First-principles data

ScMnCoSi2 (space group P4/nmm) by r2SCAN meta-GGA => volume 14.0 Å3/atom
Cu2CTe3 (space group C2/m) by r2SCAN+rVV10 => volume 23.1 Å3/atom
Ba2Mn3CuAs3Te (space group P4/nmm) by r2SCAN meta-GGA => volume 24.2 Å3/atom
BiSc2O5 (space group Immm) by r2SCAN+rVV10 => volume 13.8 Å3/atom
Sr4BiO7 (space group P21) by r2SCAN meta-GGA => volume 16.2 Å3/atom
MoPt3P5 (space group Pca21) by r2SCAN+rVV10 => volume 15.6 Å3/atom
Ti2GeO2 (space group P1) by r2SCAN meta-GGA => volume 12.2 Å3/atom
CoNiIn3 (space group C222) by r2SCAN meta-GGA => volume 18.0 Å3/atom
Ga8C (space group Fmm2) by r2SCAN meta-GGA => volume 18.3 Å3/atom
NaAgO2 (space group P21/c) by r2SCAN meta-GGA => volume 12.9 Å3/atom
Cu3AsP (space group P-3m1) by r2SCAN+rVV10 => volume 15.1 Å3/atom
Zr4PtSi4 (space group C2/m) by r2SCAN meta-GGA => volume 17.4 Å3/atom
Sc2TeSe (space group R3m) by r2SCAN meta-GGA => volume 22.7 Å3/atom
Fe4CoIr3 (space group Im-3m) by r2SCAN meta-GGA => volume 13.2 Å3/atom
Ti3Si (space group P42/n) by DFT (PBEsol) => volume 15.8 Å3/atom
Sr2FeCo2NiP4 (space group P-4m2) by r2SCAN meta-GGA => volume 16.8 Å3/atom
Mg3BiAs2P (space group P63/mmc) by r2SCAN+rVV10 => volume 23.9 Å3/atom
Y2ZnRuO6 (space group P21/m) by HSE06 hybrid DFT => volume 12.2 Å3/atom
Ba3RuO5 (space group P21/m) by r2SCAN meta-GGA => volume 16.9 Å3/atom
MnWO4(SeO3) (space group P-3) by r2SCAN+U+rVV10 => volume 12.7 Å3/atom
Ni2WO5 (space group P21/c) by r2SCAN+U => volume 10.5 Å3/atom
VS (space group P63/mmc) by r2SCAN meta-GGA => volume 15.7 Å3/atom; vs observed: volume 14.21 Å³/atom (diffraction)
SrLa2MnO6 (space group P21/c) by r2SCAN+U => volume 14.0 Å3/atom
Ba3NiPt5 (space group P-3m1) by r2SCAN meta-GGA => volume 20.7 Å3/atom
Mn2CrO6 (space group P42/mnm) by r2SCAN+U => volume 9.3 Å3/atom
ZnBe5N4 (space group P3m1) by r2SCAN meta-GGA => volume 7.5 Å3/atom
Ga2Se (space group P21/c) by r2SCAN+rVV10 => volume 22.9 Å3/atom
Y4B (space group Cmcm) by r2SCAN meta-GGA => volume 27.4 Å3/atom
SrCoMoN3 (space group C2/m) by r2SCAN meta-GGA => volume 14.8 Å3/atom
YFeCoB2 (space group I-4m2) by r2SCAN meta-GGA => volume 12.0 Å3/atom
HfZnSi2 (space group Pmm2) by r2SCAN meta-GGA => volume 16.0 Å3/atom
LiCdBi (space group Pnma) by r2SCAN+rVV10 => volume 25.2 Å3/atom